Q: What does DFT-HSE06 give for rhombohedral InAl3Mg2Se8 in R-3m?
A: The volume is 23.0 Å³/atom.

Q: What does MACE-MPA-0+D3(BJ) (machine-learned potential) give for ZrSHCl in R3m?
A: The volume is 17.8 Å³/atom.

Q: What does DFT (LDA) give for BiAsO4 in I41/a (-1.5% biaxial strain in the (110) plane)?
A: The volume is 12.3 Å³/atom.
Experimentally, unstrained BiAsO4 (I41/a) has a volume of 12.58 Å³/atom (diffraction).

Q: What does DFT-PBEsol give for PbCdSTe in R3m?
A: The volume is 31.3 Å³/atom.

Task: estimate the HSE06+D3(BJ) result for uzonite (As4S5).
Answer: volume 23.6 Å³/atom
Experiment gives it a volume of 25.17 Å³/atom (diffraction).

Task: estimate the DFT-HSE06 result for Ga2GeTe in I-42d (at 4 GPa).
Answer: volume 25.1 Å³/atom

Task: estimate the GFN1-xTB (tight binding) result for B3 BeTe (biaxially strained by -1.2% in the (110) plane).
Answer: volume 21.0 Å³/atom

Task: estimate the DFT-r2SCAN result for KRbS in P42/mmc.
Answer: volume 36.7 Å³/atom

Q: What does HSE06+D3(BJ) give for trigonal Pt2Se3Te in P3m1?
A: The volume is 19.9 Å³/atom.

Task: estimate the PET-OMat-S (machine-learned potential) result for tetragonal MgCa2NP in P4/mmm.
Answer: volume 18.9 Å³/atom

Task: estimate the r2SCAN+D3(BJ) result for Sc2B in P-3m1.
Answer: volume 20.9 Å³/atom

Task: estimate the DFT-r2SCAN result for trigonal SiGe in P3m1.
Answer: volume 21.3 Å³/atom

Task: estimate the SCAN+rVV10 result for rhombohedral Sn3SeS5 in R3.
Answer: volume 23.7 Å³/atom

Task: estimate the r2SCAN+rVV10 result for trigonal Cd3Au2 in P-3m1.
Answer: volume 20.8 Å³/atom

Q: What does DFT-PBEsol give for PMCA SnZnCu2S4 (biaxially strained by -2.4% in the (001) plane)?
A: The volume is 19.0 Å³/atom.
In experiments on unstrained SnZnCu2S4 (I-4), the volume is 20.02 Å³/atom (293 K, diffraction).

Q: What does r2SCAN+rVV10 give for cubic Cu4YMg in F-43m?
A: The volume is 15.2 Å³/atom.

Q: What does DFT-r2SCAN give for tetragonal Al2CO in I-42d?
A: The volume is 11.1 Å³/atom.

Task: estimate the DFT-PBEsol result for orthorhombic Ag4LaCa in Imm2.
Answer: volume 22.9 Å³/atom

Task: estimate the r2SCAN+D3(BJ) result for Ti2SnS2Se4 in P3m1.
Answer: volume 22.4 Å³/atom

Task: estimate the PBEsol+D3(BJ) result for triclinic Ga3AlS6 in P1.
Answer: volume 20.5 Å³/atom

Task: estimate the DFT (LDA) result for BaCaS2 in R-3m.
Answer: volume 26.1 Å³/atom

Task: estimate the DFT-r2SCAN result for Sr2TaNbF14 in Pm (-1.5% biaxial strain in the (001) plane).
Answer: volume 12.9 Å³/atom

Task: estimate the r2SCAN+SOC result for LaZn2Sb in P4/mmm.
Answer: volume 23.9 Å³/atom

Q: What does DFT-r2SCAN give for orthorhombic Ag3Cu3Pt2La4 in Fmm2?
A: The volume is 22.8 Å³/atom.